First-principles data

hybrid DFT (HSE06) gives BaSc2Ag3 in P4/mmm an average volume per atom of 23.8 Å^3/atom.
Experimentally, unstrained SiO2 (P41212) has a volume of 14.27 Å³/atom (296 K, diffraction). DFT (PBEsol) gives alpha-cristobalite SiO2 in P41212 (+1% biaxial strain in the (001) plane) an average volume per atom of 15.3 Å^3/atom.
WC gives LaScNi2Al4 in Amm2 a calculated VBM–CBM gap of 0.00 eV.
HSE12 gives L21 GaIr2Mn a minimum optical phonon frequency ω_min at the Γ point (imaginary modes negative) of 156.6 cm^-1.
HSE06+D3 gives Ga2PbBr6 in R3 (-3% biaxial strain in the (0001) plane) a calculated VBM–CBM gap of 3.59 eV.
hybrid DFT (HSE06) gives CaInLiZr in No. 216 a second-order elastic constant C44 of 44.41 GPa, a polycrystalline Poisson's ratio ν (Hill average) of 0.238, a v_L (polycrystal) of 4.681 km/s, an aggregate shear-wave velocity V_S of 2.743 km/s and a θ_D from elastic constants of 314.2 K.
DFT (PBEsol) predicts that MgTiZr2 in No. 123 has a formation energy per atom of 0.00 eV atom⁻¹.
DFT (LDA) gives SrRh2B2N in I4/mmm (at 2.5 GPa) an average volume per atom of 12.0 Å^3/atom.
hybrid DFT (HSE06) predicts that Hf2Pb in No. 63 has an electronic density of states near the Fermi level (within about 0.2 eV) of 0.579 states/eV per atom.
PET-OMat-S (machine-learned potential) predicts that Al4Pd5Sc in No. 123 has an average volume per atom of 15.3 Å^3/atom.
DFT (r2SCAN) gives NiCuZnAl in P4mm a formation energy per atom of -0.33 eV atom⁻¹.
MS-PBEl predicts that Ba3Sr3B2P2O6 in P-6m2 has an average volume per atom of 21.3 Å^3/atom.